We ran HSE06 hybrid DFT on moganite (SiO2) (C2/c) and found that its calculated smallest direct gap is 7.96 eV. In the lab, SiO2 (P42/mnm) shows an optical gap of 8.75 eV (single crystal, 290 K, optical absorption threshold).